Simulation summary

Within rev-vdW-DF2, a two-dimensional (2D) nanosheet of ZrSn₂SSe₅ (remark: doubtful) is found to have an electron affinity χ of 5.91 eV. Within GW (G₀W₀@PBE), BeZnS₂ (space group R3m, No. 160) (+3% (0001) biaxial strain) is found to have a calculated bandgap energy of 4.31 eV. HfTaTi₂Si₄ (space group Pmm2, No. 25) (pressurized to 3 GPa) was studied in RPBE, where its calculated bandgap energy equals 0.00 eV. TaW₃CN₃ (space group P3m1, No. 156) was studied in DFT (PBEsol), where its formation enthalpy equals -0.50 eV per atom. CaCdSi₂O₆ (space group C2/c, No. 15) was studied in DFT (PBEsol), where its incompressibility equals 96 GPa. Within PBE+D3(BJ), WMoSe3Te (space group P3m1) is found to have a volume of 20.8 Å³ per atom. Ga3Al3NAs5 (space group Pm) (+1.2% uniaxial strain along [001]) was studied in DFT (PBEsol), where its calculated bandgap energy equals 0.00 eV. SrI₂ (space group Fm3̄m, No. 225) (+3% biaxial strain in (001), no Poisson relaxation) was studied in GLLB-SC (remark: doubtful), where its electron effective mass equals 0.53 m₀. Within MACE-MPA-0 (machine-learned potential), MnNi4 (space group R-3m) is found to have a lowest zone-center optical phonon frequency (negative if imaginary) of 80.90 1/cm. PbTiO₂Se (space group P4/mmm, No. 123) (lattice fixed to that of PbTiO₂S) was studied in r2SCAN meta-GGA (remark: doubtful), where its electronic density of states near the Fermi level (within about 0.2 eV) equals 0.056 states/eV per atom. Within PET-OMat-S (machine-learned potential), MoPt (space group P6̄m2, No. 187) (-3% biaxial strain in (0001), no Poisson relaxation) is found to have a lowest zone-center optical phonon frequency (negative if imaginary) of 152.8 1/cm. Within DFT (PBEsol), In₂GaAlSb₄ (space group R3m, No. 160) is found to have a Voigt–Reuss–Hill shear modulus of 23.68 GPa, a VRH-averaged elastic modulus E of 60.79 GPa, a C11 of 81.83 GPa, a C12 of 31.80 GPa, a C13 of 26.25 GPa and a C33 of 89.75 GPa. Within r2SCAN meta-GGA, SrBiSbO₆ (space group P312, No. 149) (pressurized to 20 GPa) is found to have a calculated bandgap energy of 2.63 eV. In experiments on GdN (Fm-3m), the ordered moment is 7 μB (film, 79.4 nm, for Gd, SQUID saturation magnetisation). B1 GdN (pressurized to 4 GPa) was studied in DFT (PBE), where its electronic density of states near the Fermi level (within about 0.2 eV) equals 0.050 states/eV per atom, its degree of spin polarisation around EF equals 78.54 % and its largest single-site spin moment (m_max) equals 7.123 μB. ZrH₂ (space group Fm3̄m, No. 225) (lattice fixed to that of TiH₂) was studied in DFT (PBE), where its electronic density of states near the Fermi level (within about 0.2 eV) equals 0.370 states/eV per atom, its ⟨vF⟩ equals 3.066 10⁵ m/s, its C11 equals 214.4 GPa, its C12 equals 381.0 GPa and its C44 equals -77.80 GPa. Within DFT (PBE), LaTiAl₂O₆ (space group R32, No. 155) (lattice fixed to that of LaYAl₂O₆) is found to have a lowest zone-center optical phonon frequency (negative if imaginary) of -210.1 1/cm. Within r2SCAN meta-GGA, MoSTe (space group R3m) (-2.4% biaxial strain in the (0001) plane) is found to have a calculated Eg (direct) of 1.388 eV. Within DFT (PBEsol), a two-dimensional (2D) nanosheet of CrPSe₄ is found to have a largest single-site spin moment (m_max) of 2.664 μB. AuCuSnBi (space group P3m1, No. 156) was studied in DFT (PBE), where its formation enthalpy equals -0.04 eV per atom. Within DFT (PBEsol), Si₂GeO₆ (space group C2, No. 5) (+3.6% biaxial strain in (001), no Poisson relaxation) is found to have an electron effective mass of 0.54 m₀. Within SCAN, GaInAsBi (space group R3m, No. 160) (remark: doubtful: it includes the strain energy of another functional's geometry) is found to have a formation enthalpy of -0.15 eV per atom. Hf₂TaNbC₄ (space group C2/m, No. 12) (-0.5% (001) biaxial strain) was studied in DFT (PBE), where its volume equals 11.7 Å³ per atom. Within PBE0@PBE, AgTaO₃ (space group R3̄c, No. 167) is found to have a calculated bandgap energy of 4.45 eV. Within r2SCAN meta-GGA, MnCoNi (space group P3m1) is found to have an electronic density of states near the Fermi level (within about 0.2 eV) of 1.073 states/eV per atom, a ⟨vF⟩ of 2.302 10⁵ m/s, a degree of spin polarisation around EF of -50.03 % and a largest single-site spin moment (m_max) of 2.893 μB. Hf2ZrSnS8 (space group P2/m) was studied in vdW-DF-C09, where its volume equals 21.8 Å³ per atom. Within DFT (PBEsol), ScInN2 (space group Cm) is found to have a volume of 11.9 Å³ per atom. Within rev-vdW-DF2, CdHg4Te5 (space group I-4m2) is found to have a formation enthalpy of -0.14 eV per atom. Within DFT (PBEsol), a sheet of BiCl3 (+2.4% biaxial strain in its plane) is found to have an electron affinity χ of 4.47 eV. Within r2SCAN meta-GGA, α-NaOH (+4.5% (001) biaxial strain) is found to have a reciprocal of the direction-averaged inverse hole effective mass of 1.508 m₀, an energy relative to the unstrained structure of 7.058 meV atom⁻¹ and an avg. in-plane stress (+ = tension) of 2.498 GPa. WPI (space group P6̄m2, No. 187) was studied in rev-vdW-DF2, where its Fermi-level density of states equals 0.533 states/eV per atom. TaNbRu₂ (space group Pmmm, No. 47) was studied in DFT (PBE), where its volume equals 16.0 Å³ per atom. matlockite-type SrFBr was studied in DFT (PBE), where its εs equals 10.1.